We ran HSEsol on AgCu2I4 (space group P-42m, No. 111) and found that its average DOS within approximately ±0.2 eV of the Fermi level is 0.589 states/eV per atom.
We ran HSE06 hybrid DFT on MgY2Ag (space group Fm-3m, No. 225) and found that its average DOS within approximately ±0.2 eV of the Fermi level is 0.684 states/eV per atom and its Fermi velocity averaged over the Fermi surface is 5.017 10⁵ m/s.
When Rb2CoF4 (space group I4/mmm, No. 139) (ε = +2% along [110], all other strain components zero) is calculated with r2SCAN meta-GGA, the average DOS within approximately ±0.2 eV of the Fermi level is 0.641 states/eV per atom, the degree of spin polarisation around EF is -100 %, the maximum local spin moment is 2.749 Bohr magnetons and the uniaxial stress (+ tensile, − compressive) is 1.603 GPa.
When LaZn2GeSb (space group P4/nmm, No. 129) is calculated with r2SCAN meta-GGA, the average DOS within approximately ±0.2 eV of the Fermi level is 0.364 states/eV per atom.
We ran N12 on VMnIrCo (space group Pmmm, No. 47) and found that its average DOS within approximately ±0.2 eV of the Fermi level is 0.957 states/eV per atom, its Fermi velocity averaged over the Fermi surface is 3.602 10⁵ m/s, its degree of spin polarisation around EF is -13.56 % and its maximum local spin moment is 1.602 Bohr magnetons.
When AgAuS2 (space group C2/m) is calculated with r2SCAN-L, the average DOS within approximately ±0.2 eV of the Fermi level is 0.104 states/eV per atom.
We ran GGA-PBEsol on Ti4InSn (space group P-6m2, No. 187) and found that its average DOS within approximately ±0.2 eV of the Fermi level is 1.066 states/eV per atom.
We ran rev-vdW-DF2 on Sn3S3Se2Te (space group P3m1, No. 156) and found that its average DOS within approximately ±0.2 eV of the Fermi level is 0.195 states/eV per atom.
We ran HSE06 hybrid DFT on SrTeSe2 (space group P4mm) (remark: doubtful: the k-mesh, or the interpolation on it, may be too coarse) and found that its average DOS within approximately ±0.2 eV of the Fermi level is 0.077 states/eV per atom.
We ran PBEsol+SOC on Sc2MnIr2NiAl2 (space group P-4m2, No. 115) and found that its average DOS within approximately ±0.2 eV of the Fermi level is 0.746 states/eV per atom, its maximum local spin moment is 1.947 Bohr magnetons and its highest atom-resolved orbital moment mL in absolute value is 0.091 Bohr magnetons.
When Rh2In3 (space group P-3m1) is calculated with LAK, the average DOS within approximately ±0.2 eV of the Fermi level is 0.606 states/eV per atom.
We ran r2SCAN meta-GGA on Ti2Ag3 (space group I4/mmm) (at 15 GPa) and found that its average DOS within approximately ±0.2 eV of the Fermi level is 0.579 states/eV per atom, its degree of spin polarisation around EF is 0.62 % and its maximum local spin moment is 0.834 Bohr magnetons.
When BaFe2Se4 (space group I4/m) is calculated with GGA-PBEsol (remark: not the ground state), the average DOS within approximately ±0.2 eV of the Fermi level is 0.733 states/eV per atom, the degree of spin polarisation around EF is -26.03 % and the maximum local spin moment is 0.611 Bohr magnetons. Experimentally, it has an ordered moment of 2.09 μB (for Fe, 2 K, neutron powder diffraction).
When Ni2In (space group Cmcm) (+3% uniaxial strain along [100], other dimensions held) is calculated with r2SCAN-L, the average DOS within approximately ±0.2 eV of the Fermi level is 0.744 states/eV per atom.
We ran HSE06 hybrid DFT on Mg3Y4Sn (space group R-3m, No. 166) and found that its average DOS within approximately ±0.2 eV of the Fermi level is 0.527 states/eV per atom.
We ran LAK on Cu6InSn (space group P-6m2, No. 187) and found that its average DOS within approximately ±0.2 eV of the Fermi level is 0.296 states/eV per atom.
We ran OFR2 on PdAuBi2 (space group P-3m1, No. 164) (pressure: 2 GPa) and found that its average DOS within approximately ±0.2 eV of the Fermi level is 0.428 states/eV per atom and its Fermi velocity averaged over the Fermi surface is 7.436 10⁵ m/s.
When Sr3RuO6 (space group C2/m, No. 12) (-1.5% strain applied along the [100] axis) is calculated with GGA-PBEsol, the average DOS within approximately ±0.2 eV of the Fermi level is 0.487 states/eV per atom, the degree of spin polarisation around EF is 92.78 %, the maximum local spin moment is 1.269 Bohr magnetons, the E_strain is 1.524 meV per atom and the uniaxial stress (+ tensile, − compressive) is -2.135 GPa.
We ran DFT-LDA on A15 Nb3In (+1.5% strain applied along the [110] axis) and found that its average DOS within approximately ±0.2 eV of the Fermi level is 1.488 states/eV per atom.
When MnFeZn4 (space group Immm) (+1.12% shear strain between [100] and [001]) is calculated with r2SCAN meta-GGA, the average DOS within approximately ±0.2 eV of the Fermi level is 0.351 states/eV per atom, the degree of spin polarisation around EF is -38.63 %, the maximum local spin moment is 3.818 Bohr magnetons, the E_strain is 0.306 meV per atom and the shear stress is 0.634 GPa.
We ran GGA-PBEsol on PtAgF6 (space group R-3) and found that its average DOS within approximately ±0.2 eV of the Fermi level is 0.976 states/eV per atom.
When PdIn (space group Pm-3m) (-3% biaxial strain in the (111) plane) is calculated with vdW-DF-cx, the average DOS within approximately ±0.2 eV of the Fermi level is 0.341 states/eV per atom, the Fermi velocity averaged over the Fermi surface is 10.41 10⁵ m/s, the E_strain is 20.28 meV per atom and the mean in-plane stress (negative in compression) is -6.086 GPa.
We ran optB86b-vdW on Pt2In3 (space group P-3m1, No. 164) (-3% strain applied along the [0001] axis) and found that its average DOS within approximately ±0.2 eV of the Fermi level is 0.252 states/eV per atom.
We ran LDA (VWN) on CaRh5 (space group P6/mmm) and found that its average DOS within approximately ±0.2 eV of the Fermi level is 1.484 states/eV per atom.